Simulation summary

Formula  Space group  System  Theory  Remark  Result  experiment
ReMoS4  -  two-dimensional (2D) nanosheet, under +1.6% of biaxial strain in its plane  PBEsol  -  workfunction 4.49 eV  -
SnSi3C4  P-43m  N substituting for C, 1 in 16  PET-OMat-S (machine-learned potential)  -  ΔE_sub -1.10 eV  -
Ti2Ru3RhAl2  P4/mmm  Pd substituting for Rh, 1 in 4  PBEsol  -  ΔE_sub 0.49 eV  -
Ag8KRbTe3Se3  Pmm2, No. 25  -  PBEsol  -  mean density of states in a window of roughly ±0.4 eV centred on E_F 0.344 states/eV per atom; ΔE_mix vs. Pmm2 K2Ag8Te3Se3 and Pmm2 Rb2Ag8Te3Se3 1.309 meV/atom  -
NiH  Fm-3m  (001) surface, 9.3 Å film  PBE  -  workfunction 4.82 eV  -
Ge4S2SeTe  Pm, No. 6  -  r²SCAN+rVV10  -  m_e* 0.42 m₀  -
germanium(IV) sulfide  -  neutral germanium on the sulfur site in a sheet, 36-atom cell, S-rich  PBE  -  formation enthalpy 1.53 eV  -
titanium monosilicide  -  thin film exposing the (100) face, about 11 Å thick, with Hf for the outermost Ti  PBE  -  workfunction 3.52 eV  -
Co  Fm-3m  -  PBE  -  mean atomic volume 10.9 Å3/atom  volume 11.13 Å³/atom (diffraction)
SiGe7  P-43m, No. 215  -  PET-OMat-S (machine-learned potential)  -  E_form 0.01 eV atom⁻¹  -
ReWS3Te  P21/m, No. 11  two-dimensional (2D) nanosheet, 2 layers  rVV10  -  energy of cleavage 0.49 J m-2  -
PtTiSi2  Pmn21, No. 31  -  LDA+SOC  -  mean density of states in a window of roughly ±0.2 eV centred on E_F 0.437 states/eV per atom  -
AlInSc4N6  Cm, No. 8  neutral missing scandium atom (site 2 of 4), 36-atom cell  PBEsol  -  calculated maximum gap around the Fermi energy 1.262 eV; calculated HOMO-LUMO energy gap ΔE_HL 0.000 eV  -
WGeSi  I4mm  Ga substituting for Si, 1 in 9  r2SCAN  -  mean density of states in a window of roughly ±0.4 eV centred on E_F 0.194 states/eV per atom  -
half-Heusler HfPtGe  F-43m  (110) surface, 8.6 Å film  PBEsol  -  mean NN distance 2.582 Å; film thickness measured between the outermost atomic centers 6.649 Å; closest atom–atom distance 2.537 Å  -
Co3NiB2  Cmmm  -  LDA  doubtful: it includes the strain energy of another functional's geometry  E_form -0.35 eV atom⁻¹  -